We ran PET-OMAD-S (machine-learned potential) on Al1 C1 In1 O1 in P3m1 (biaxial ε_∥ = -2.4%, (0001) plane) and found that its E_strain is 12.88 meV per atom and its mean in-plane stress (negative in compression) is -6.620 GPa.

We ran PBE+D3(BJ) on Au1 Cl4 In1 in C2/m and found that its cell volume per atom is 26.0 Å³ per atom.

We ran MACE-MPA-0 (machine-learned potential) on Ag1 Mo1 in Cmmm (uniaxial [100] strain of -2.4%) and found that its lowest zone-centre optic mode frequency (negative when imaginary) is 73.66 1/cm.

We ran PBE on a free-standing 2D crystal of Mo1 Re1 S4 (ε_biax = +1.2% in plane) and found that its mean nearest-neighbour distance is 2.397 Å, its vertical height h between the lowest and highest atoms is 3.216 Å, its d_min(Mo–first shell) is 2.407 Å and its longest center-to-vertex distance in the Mo coordination polyhedron is 2.472 Å.

When C7 Nb1 Ta6 in Immm (biaxial ε_∥ = +1%, (001) plane) is calculated with r2SCAN, the cell volume per atom is 11.3 Å³ per atom.

We ran PBE+D3(BJ) on ordered W₀.₅Mo₀.₅O₂ in P6̄m2 (biaxial ε_∥ = -2%, (0001) plane) and found that its out-of-plane strain ε_⊥ for the (0001) orientation is 0.682 %.

When Li3 Te3 Tl1 in Pm3̄m is calculated with MACE-MPA-0 (machine-learned potential), the bulk modulus B_0 is 29 GPa.

We ran PBEsol on C1 N4 Ti3 V2 in R3m (sheared by +1.8% between the [0001] and [11̄00] axes) and found that its electronic DOS in a window of about ±0.2 eV centered on the Fermi energy is 0.484 states/eV per atom, its E_strain is 2.127 meV per atom and its σ_shear is 4.198 GPa.

When Cd5 S1 Se2 Te2 in Imm2 is calculated with PBEsol, the ΔH_f is -0.37 eV per atom.

When Bi1 P1 Pb2 S6 in C2/m is calculated with PBEsol (remark: doubtful: the average over energy may be far from the value at the Fermi level itself, and can even change the other way), the electronic DOS in a window of about ±0.2 eV centered on the Fermi energy is 0.261 states/eV per atom.

When Co1 Cu1 Nb1 in Imma (biaxial ε_∥ = -0.8%, (001) plane) is calculated with PBEsol, the lattice parameter a is 4.641 Å, the lattice parameter b is 4.804 Å, the cell parameter along the c axis is 6.812 Å, the density ρ is 9.420 g/cm^3, the mean nearest-neighbour distance is 2.485 Å and the d_min(Cu–first shell) is 2.320 Å.

When ordered Ge₀.₅Si₀.₅C in P3m1 is calculated with HSE06@PBE, the calculated energy gap is 2.20 eV.

When Fe2 Mn1 Ni1 in P3m1 is calculated with SCAN (remark: doubtful: it includes the strain energy of another functional's geometry), the ΔH_f is 0.27 eV per atom.

We ran HSE06@PBE on a sheet of CdPb5O6 (+1% uniaxial strain in its plane, at right angles to a shortest lattice vector, other dimensions held) and found that its calculated E_g (direct) is 3.274 eV.

When rock-salt LiBr in Fm3̄m is calculated with PBE+D3(BJ), the calculated energy gap is 5.23 eV. When it is measured, the band gap is 7.6 eV.

When FePdNi2 in Pmm2 is calculated with PBEsol, the electronic DOS in a window of about ±0.2 eV centered on the Fermi energy is 0.793 states/eV per atom, the near-E_F spin polarization is -62.67 % and the maximum local spin moment is 3.040 μB.